When a neutral Pᵢ center in monoclinic B₄InP₅ (#8) (calculated in a cell of 30 atoms) is calculated with SG4, the density of electronic states g(E) within roughly 0.4 eV on either side of the Fermi level is 0.106 states/eV per atom.
When a Bi_Pb center (site 1 of 6) in orthorhombic Pb₆SSe₃Te₂ (#25) (1 out of 24) is calculated with r2SCAN, the lattice constant a is 4.415 Å, the lattice constant b is 6.298 Å, the c lattice constant is 13.27 Å, the ⟨dNN⟩ (dopant site, 6-fold coordination) is 3.034 Å and the ΔV/V (per-atom volumes) is -0.466 %.
We ran r2SCAN on the (010) surface of WCrO4 (Cmmm) (13.4 Å film) (remark: not the ground state; doubtful) and found that its spin polarisation of the electronic states near the Fermi level is 34.26 %.
When monoclinic F₆FeMgSn (#5) is calculated with PBEsol, the Voigt–Reuss–Hill shear modulus is 21.94 GPa, the Young's modulus (Voigt–Reuss–Hill average) is 58.87 GPa, the largest local magnetic moment (spin contribution) is 3.438 μ_B, the VRH Poisson's ratio is 0.342, the longitudinal wave velocity of the polycrystalline aggregate is 4.710 km/s and the transverse elastic wave velocity in the polycrystal is 2.311 km/s.
We ran HSE06 on a neutral V_O center (next to 2 Ti) in orthorhombic Ba₃O₉SnTi₂ (#35) (relative to the pure elements, supercell of 30 atoms) (remark: doubtful: it includes the strain energy of another functional's geometry) and found that its formation energy is 6.27 eV.
We ran r2SCAN on orthorhombic AlRu₃Sc₂ (100) (#65) (4.3 Å thin film) and found that its E_vac − EF is 3.81 eV.
When 3R-WS2 (R3m) is calculated with r²SCAN+D3(BJ), the cell volume per atom is 18.0 Å³ per atom. As measured, it has a volume of 17.74 Å³/atom (diffraction).
When a (101̄0) surface slab of AuCuPd₂Sn₄ (ca. 11 Å thick) is calculated with r2SCAN, the E_vac − EF is 4.37 eV.